SnSiO4 [P-42_1m] by DFT-PBE (remark: without LO-TO splitting) → ω_max(Γ) 816 1/cm
HfTaN2 [P-6m2] by DFT-PBE (remark: without LO-TO splitting) → ω_max(Γ) 583 1/cm
BaTiO3 [Amm2], -4.5% biaxial strain in the (010) plane by DFT-PBE (remark: without LO-TO splitting) → ω_max(Γ) 541 1/cm; vs expt.: unstrained BaTiO3 (Amm2): highest zone-centre phonon = 532 cm⁻¹ (Raman scattering)
CdBrI, 2D sheet, +1.6% biaxial strain in its plane by WC (remark: without LO-TO splitting) → ω_max(Γ) 166 1/cm
hexagonal lanthanum(III) chloride [P6_3/m] by DFT-PBE (remark: without LO-TO splitting) → ω_max(Γ) 240 1/cm; vs expt.: highest zone-centre phonon = 217 cm⁻¹ (Raman scattering)
RuRhNi [P3m1] by PET-OMat-S (machine-learned potential) (remark: without LO-TO splitting) → ω_max(Γ) 249 1/cm
Sc2InN3 [Immm], +4.5% shear strain between [100] and [010] by PET-OMAD-S (machine-learned potential) (remark: without LO-TO splitting) → ω_max(Γ) 544 1/cm
Li9P2N [R-3m] by DFT-PBEsol (remark: without LO-TO splitting) → ω_max(Γ) 665 1/cm
SrMg2CO [P3m1] by DFT-PBEsol (remark: without LO-TO splitting) → ω_max(Γ) 500 1/cm
vacancy-ordered double perovskite Cs2PdI6, +2% uniaxial strain along [110], other dimensions held by DFT-PBEsol (remark: without LO-TO splitting) → ω_max(Γ) 200 1/cm
rock-salt LiCl [Fm-3m], +2% biaxial strain in the (001) plane, other dimensions held by DFT-r2SCAN (remark: doubtful; without LO-TO splitting) → ω_max(Γ) 209 1/cm; vs expt.: LiCl (Fm-3m): highest zone-centre phonon = 201 cm⁻¹ (film, far-infrared transmission)
Ga4SbAs3 [P-43m], on the lattice of In4SbAs3 by BLYP (remark: doubtful; without LO-TO splitting) → ω_max(Γ) 168 1/cm